HSE06 hybrid DFT predicts that V2AlZn5 [C222] has a net magnetic moment of 0.6 μB/atom.
r2SCAN meta-GGA predicts that full-Heusler MnCo2Si (-1% (001) biaxial strain) has a net magnetic moment of 1.2 μB/atom. Experimentally, unstrained MnCo2Si (L2_1 Heusler, Fm-3m) has a saturation moment per atom of 1.25 μB.
HSE06 hybrid DFT gives Mn2OSe [I-42d, tetragonal] (constrained to the Zn2OSe lattice) a net magnetic moment of 2.5 μB/atom.
rev-vdW-DF2+SOC predicts that VFePt2 [P4/mmm, tetragonal] (remark: doubtful) has a net magnetic moment of 0.2 μB/atom.
DFT (PBEsol) predicts that FeCoNi2 [P4/mmm, tetragonal] (-1% (001) biaxial strain) has a net magnetic moment of 1.4 μB/atom.
r2SCAN meta-GGA predicts that BaFeO3 [Pm-3m, cubic] ((001) plane strained biaxially by -2.25%, remaining dimensions unchanged) has a net magnetic moment of 0.8 μB/atom. As measured, unstrained BaFeO3 (cubic perovskite, Pm-3m) has a saturation moment per atom of 0.7 μB (powder, in a saturating field, magnetisation).
LDA (VWN) predicts that ScNiAs [F-43m, cubic] (constrained to the ScPdAs lattice) has a net magnetic moment of 0.0 μB/atom.
r2SCAN meta-GGA predicts that MoGaOCl4 [C2] has a net magnetic moment of 0.1 μB/atom.
DFT (PBEsol) gives FeCo2Ga [Fm-3m, cubic] a net magnetic moment of 1.2 μB/atom. When it is measured, the saturation moment per atom is 1.3 μB (low temperature compared to Tc, SQUID magnetometry).
DFT-LDA predicts that V3MoSe2Te6 [P3m1, trigonal] (constrained to the W3MoSe2Te6 lattice) has a net magnetic moment of 0.1 μB/atom.
r²SCAN+rVV10 predicts that CoBi2O6 [P-31m, trigonal] (uniaxially strained by +2.4% along [0001]) has a net magnetic moment of 0.3 μB/atom.
r2SCAN meta-GGA predicts that HfFe5 [P2/m] has a net magnetic moment of 1.8 μB/atom.
r²SCAN+SOC predicts that L10 iron platinum (uniaxially strained by +1% along [100]) has a net magnetic moment of 1.8 μB/atom. When unstrained FePt (P4/mmm) is measured, the net moment is 1.7 μB/atom.
r2SCAN meta-GGA predicts that Cu2CoCrO4 [C2/m] (+2.4% biaxial strain in the (001) plane, other dimensions held) (remark: doubtful: the run may have ended in a false, metastable or unconverged electronic or spin state) has a net magnetic moment of 0.2 μB/atom.
r²SCAN+rVV10 predicts that Cd2MnS3 [P63mc, hexagonal] (+2% (11-20) biaxial strain) (remark: not the ground state) has a net magnetic moment of 0.8 μB/atom.
r2SCAN meta-GGA gives TmBi2O4Br [P4/mmm, tetragonal] a net magnetic moment of 0.2 μB/atom.